First-principles data

ZrHfBa2O6 (P4/mmm, No. 123), F_O (next to 1 Hf and 1 Zr), x_F = 8.33% | r²SCAN | computed largest Eg near the Fermi energy 3.914 eV | computed HOMO-LUMO gap 0.000 eV
MnRbCsF6 (F-43m, No. 216), Fe_Mn, 1 out of 4 | PBE0 (remark: doubtful) | computed largest Eg near the Fermi energy 4.425 eV
BaAlSiH (P3m1), Sn substituting for Al, under +0.5% of biaxial strain in the (0001) plane (on the ordered crystal's own axes), 1 in 9 | PBE+rVV10L | computed largest Eg near the Fermi energy 0.569 eV | computed HOMO-LUMO gap 0.000 eV
HgMg2S2Se (P3m1, No. 156), Sb_Se, 1 out of 4 | HSE06 (remark: doubtful) | computed largest Eg near the Fermi energy 0.947 eV | total magnetization of the cell 0.000 Bohr magnetons | largest single-site spin moment (m_max) 0.000 Bohr magnetons
RbYS2 (R-3m), neutral S vacancy, 28-atom cell | PBE | computed largest Eg near the Fermi energy 2.091 eV | computed HOMO-LUMO gap 0.000 eV; vs lab value: RbYS2 (R-3m): band gap = 4.04 eV (doped, band edge in photoluminescence excitation)
GeSi2N4 (Pm), C substituting for N (site 2 of 8), 1 in 16 | HSE06@PBE | computed largest Eg near the Fermi energy 1.814 eV | computed HOMO-LUMO gap 1.727 eV | total magnetization of the cell 1 Bohr magnetons | largest single-site spin moment (m_max) 0.231 Bohr magnetons
AlFeBi2O6 (R3, No. 146), Ru_Fe, 1 out of 4 | PBEsol (remark: not the ground state; doubtful) | computed largest Eg near the Fermi energy 0.353 eV | computed HOMO-LUMO gap 0.000 eV
WSeTe (P63mc, No. 186), Mo_W, -1.5% biaxial strain in the (0001) plane, 1/8 doping | HSE06 | computed largest Eg near the Fermi energy 1.134 eV | computed HOMO-LUMO gap 1.134 eV
BiCs2SbO4 (C2, No. 5), N_O (next to 1 Sb), x_N = 6.25% | PBEsol | computed largest Eg near the Fermi energy 1.639 eV | computed HOMO-LUMO gap 0.376 eV
InGaAl2N4 (P-42m) | HSE06@PBE | computed largest Eg near the Fermi energy 3.293 eV | computed HOMO-LUMO gap 3.293 eV
SnSi3Ge4 (P-4m2, No. 115) | HSE06@PBE | computed largest Eg near the Fermi energy 0.789 eV | computed HOMO-LUMO gap 0.789 eV
Zn2Mg3O5 (R-3m, No. 166), V_Mg (q = 0) (site 2 of 2), simulation box of 40 atoms | HSE03 | computed largest Eg near the Fermi energy 3.712 eV | computed HOMO-LUMO gap 0.000 eV | total magnetization of the cell 2 Bohr magnetons | largest single-site spin moment (m_max) 0.309 Bohr magnetons
SnSi4C5 (R3m, No. 160), C_Si (q = 0) (site 3 of 4), simulation box of 40 atoms | mBJ | computed largest Eg near the Fermi energy 1.446 eV | computed HOMO-LUMO gap 1.446 eV
AlInO3 (R3c, No. 161), V_Al (q = 0), simulation box of 40 atoms | PBEsol | computed largest Eg near the Fermi energy 2.360 eV | computed HOMO-LUMO gap 0.000 eV
Mo4S3Se5 (P3m1, No. 156), W_Mo (site 1 of 4), 1 out of 12 | HSE06@PBE | computed largest Eg near the Fermi energy 0.729 eV | computed HOMO-LUMO gap 0.729 eV
SiGe (Imm2, No. 44) | LDA | computed largest Eg near the Fermi energy 0.308 eV | computed HOMO-LUMO gap 0.308 eV; vs lab value: Si0.5Ge0.5 (alloy, amorphous): optical gap = 1.45 eV (film, hydrogenated a-Si,Ge:H, about 50 at.% Ge, glow discharge, Tauc plot)